According to PBEsol, ordered Na0.75Li0.25Cl in #215 (remark: doubtful) has a direction-averaged hole mass mh (harmonic mean) of 2.234 m₀.
At the PBE+D3(BJ) level, rhombohedral Bi2Se3 in R-3m shows a bulk modulus B0 of 38 GPa. When it is measured, the bulk modulus is 53 GPa (rhombohedral tetradymite, 300 K, high-pressure powder XRD).
At the PBE level, rock-salt SiC in Fm-3m shows a density of 3.965 g cm⁻³, an avg. NN distance rNN of 2.033 Å, a unit cell dimension a of 4.065 Å and a closest interatomic contact involving silicon of 2.033 Å. In the lab, SiC (phase not stated) shows a density of 3.2 g/cm³ (fiber).
At the HSE03 level, an isolated sheet of ordered W0.5Mo0.5Te2 shows a theoretical direct band gap of 1.384 eV.
At the PBE level, CoCu in #12 (uniaxial strain ∥ [100]: +1.6%) shows a largest atomic spin magnetic moment of 1.604 μ_B, a strain energy of 1.498 meV atom⁻¹ and a uniaxial normal stress (compression negative) of 2.336 GPa.
According to PBE, ZrTiO4 in C2/m (-1.5% biaxial strain in the (001) plane, other dimensions held) has a me* of 0.76 m₀.
According to PBE, Si4Ge3Sn in Cm (+1.6% uniaxial strain along [010]) has a unit cell dimension a of 13.39 Å, a cell parameter along the b axis of 4.101 Å, a c-axis length of 6.986 Å, a density of 3.948 g cm⁻³, an avg. NN distance rNN of 2.436 Å and a distance from germanium to the closest atom in its first coordination shell of 2.399 Å.
At the PBEsol level, BaSr2O3 in #164 (ε = -3% along [0001], all other strain components zero) shows a theoretical direct band gap of 2.578 eV.
According to PBE, ZrCr3N4 in Cmmm has a volume of 10 A^3/atom.
At the PW91 level, Li2NbBiO6 in #146 shows a direction-averaged hole mass mh (harmonic mean) of 2.124 m₀.
At the LDA level, wurtzite AlAs (shear strain of +1.5% between the [0001] and [11-20] directions) shows a min. optical phonon freq. at Γ (imag. as negative) of 67.82 cm⁻¹ and a mean electronic dielectric constant ε∞ of 9.488. In experiments on unstrained AlAs (F-43m), the electronic permittivity is 8.16 (300 K).
According to PBEsol, rock-salt GaP has a DOS near EF (about ±0.2 eV) of 0.548 states/eV per atom and a mean carrier speed at the Fermi energy of 8.137 10⁵ m/s.